When Cs3TaS2Se2 (space group No. 42) (biaxial ε∥ = -1%, (001) plane) is calculated with HSE06, the calculated band gap is 3.42 eV.
When AgTlGeF6 (space group No. 149) is calculated with PBEsol, the bulk modulus is 26 GPa.
We ran AM05+SOC on Hg4LaCd (space group No. 123) (in the Mg4LaCd lattice) and found that its electronic DOS in a window of about ±0.2 eV centered on the Fermi energy is 0.483 states/eV per atom.
We ran PET-OMAD-S (machine-learned potential) on Ga5PN3Sb (space group No. 160) and found that its lowest zone-center optical phonon frequency (negative if imaginary) is 28.70 1/cm.
We ran r2SCAN+SOC on Zr2AgAl (space group P4/mmm) (+1% uniaxial strain along [110]) and found that its ⟨vF⟩ is 3.600 10⁵ m/s, its energy relative to the unstrained structure is 0.632 meV atom⁻¹ and its applied uniaxial stress (σ > 0 for tension) is 1.043 GPa.
We ran HISS on HfVSi2O7 (space group C2) (at 4.5 GPa) and found that its maximum spin magnetic moment on a single atom is 2.438 Bohr magnetons.
We ran LDA on HfScCu (space group P4/nmm) (on the lattice of HfTiCu) and found that its calculated band gap is 0.00 eV.
When Al2NP (space group P3m1) (at 5 GPa) is calculated with HSE06, the calculated band gap is 0.34 eV.
We ran PBEsol on MgAl2Se4 (space group No. 111) and found that its conduction-band effective mass is 0.21 mₑ.
When BaV2PdO8 (space group No. 147) (biaxial ε∥ = -2%, (11-20) plane) is calculated with vdW-DF2, the energy relative to the unstrained structure is 3.839 meV atom⁻¹ and the ⟨σ∥⟩ (tension positive) is -1.857 GPa.
We ran TM on Ag2Cu (space group No. 139) and found that its electronic DOS in a window of about ±0.2 eV centered on the Fermi energy is 0.284 states/eV per atom and its ⟨vF⟩ is 10.46 10⁵ m/s.
When SmYO2Br2 (space group No. 74) (biaxial ε∥ = -1%, (001) plane) is calculated with HSE06+D3(BJ), the calculated band gap is 3.24 eV.
When Sr2TeI2 (space group No. 164) (biaxial ε∥ = -1%, (0001) plane) is calculated with HSE06+D3, the strain component in the direction normal to (0001) is 0.949 %.
We ran LDA on TaAu4 (space group No. 87) and found that its electronic DOS in a window of about ±0.2 eV centered on the Fermi energy is 0.733 states/eV per atom.
When ordered In0.25Ga0.75P0.25Sb0.75 (space group No. 156) (uniaxial [1-100] strain of -2%) is calculated with r²SCAN, the calculated band gap is 0.00 eV.
We ran r2SCAN+D3(BJ) on ordered Cd0.2Hg0.6Zn0.2S (space group No. 160) (at a pressure of 1 GPa) and found that its V/N is 23.8 Å³ per atom.
When ordered ZnSn0.5Ge0.5Sb2 (space group No. 82) is calculated with PBEsol0, the V/N is 29.1 Å³ per atom.
When ordered Mg0.25Hg0.75S (space group No. 215) is calculated with HSE06, the lowest zone-center optical phonon frequency (negative if imaginary) is 26.80 1/cm.
When PtLiAgSb (space group F-43m) is calculated with SevenNet-0 (machine-learned potential), the elastic stiffness constant C11 is 79.48 GPa, the elastic stiffness constant C12 is 91.22 GPa and the elastic stiffness constant C44 is 25.97 GPa.
When ordered CaC2N2Se1.5S0.5 (space group No. 1) is calculated with BLYP (remark: doubtful: it includes the strain energy of another functional's geometry), the enthalpy of mixing ΔH_mix from the C2/c end members CaC2N2S2 and CaC2N2Se2 is 0.120 meV atom⁻¹.
We ran PBEsol on InMnSn (space group P4/nmm) and found that its V/N is 20.1 Å³ per atom.
We ran PET-MAD-S 1.6 (machine-learned potential) on Pb2CdSn3Te6 (space group No. 12) and found that its ΔEf is -0.38 eV atom⁻¹.
When LiMgH3 (space group R3c) is calculated with r²SCAN, the lowest zone-center optical phonon frequency (negative if imaginary) is 202.9 1/cm, the ⟨ε∞⟩ is 3.605, the zero-frequency electronic refractive index (directional average) is 1.899 and the optical birefringence (extraordinary minus ordinary) is 0.011.
We ran HSE06 on Li4Mg2Cd2BiSb3 (space group No. 42) and found that its calculated band gap is 1.27 eV.
When KGaSiS4 (space group No. 82) is calculated with LDA, the calculated band gap is 2.99 eV.
When SrLaCu (space group Cmcm) is calculated with PBEsol, the bulk modulus is 22 GPa.
We ran PBEsol on V4C3 (space group No. 65) and found that its lowest zone-center optical phonon frequency (negative if imaginary) is 231.4 1/cm, its electron-phonon mass enhancement parameter λ is 0.437 and its electron mean free path at 300 K is 4.634 nm.
Experiment gives unstrained SeO2 (P42/mbc) a volume of 14.75 Å³/atom (286 K, diffraction). We ran r2SCAN+D3(BJ) on β-SeO2 (space group Pmc21) (-1.6% biaxial strain in the (001) plane) and found that its V/N is 13.9 Å³ per atom.
We ran HISS on VFeSb (space group No. 194) (uniaxial [1-100] strain of +1.5%) (remark: doubtful) and found that its magnetic moment is 0.98 μ_B/atom.
When CsCl-type RuAl (uniaxial [111] strain of -1.5%) is calculated with r2SCAN-L, the ρλ figure of merit for basal-plane transport is 5.636 10⁻¹⁶ Ω m², the ρ × λ parallel to the c axis is 5.499 10⁻¹⁶ Ω m², the energy relative to the unstrained structure is 3.258 meV atom⁻¹ and the applied uniaxial stress (σ > 0 for tension) is -5.191 GPa.
When Ba2N2I (space group No. 15) is calculated with r²SCAN, the theoretical density is 5.225 g cm⁻³, the mean NN distance is 2.258 Å, the lattice parameter along the a axis is 16.82 Å, the unit cell dimension b is 4.467 Å, the lattice constant c is 7.389 Å and the conventional unit-cell parameter β is 100.4 degrees.
When Pt3SSe2Te3 (space group No. 156) (+3% [1-100] uniaxial strain, lateral dimensions fixed) is calculated with HSE06+D3(BJ), the calculated band gap is 0.00 eV.